Computed values

Experiment gives Sb2Te3 (R-3m) a shear modulus of 18 GPa (polycrystal, 300 K, resonant ultrasound) and a Young's modulus of 45 GPa (polycrystal, 300 K, resonant ultrasound). rhombohedral antimony(III) telluride [R-3m] was studied in PET-OMat-S+D3(BJ) (machine-learned potential), where its GH equals 15.22 GPa, its modulus of elasticity (Hill average) equals 38.05 GPa, its stiffness matrix element C11 equals 54.83 GPa, its stiffness matrix element C12 equals 12.39 GPa, its stiffness matrix element C13 equals 19.81 GPa and its stiffness matrix element C33 equals 26.09 GPa.

Within PBE, monoclinic Cr6Fe11C5 [C2/m] is found to have a maximum spin magnetic moment on a single atom of 1.510 μ_B.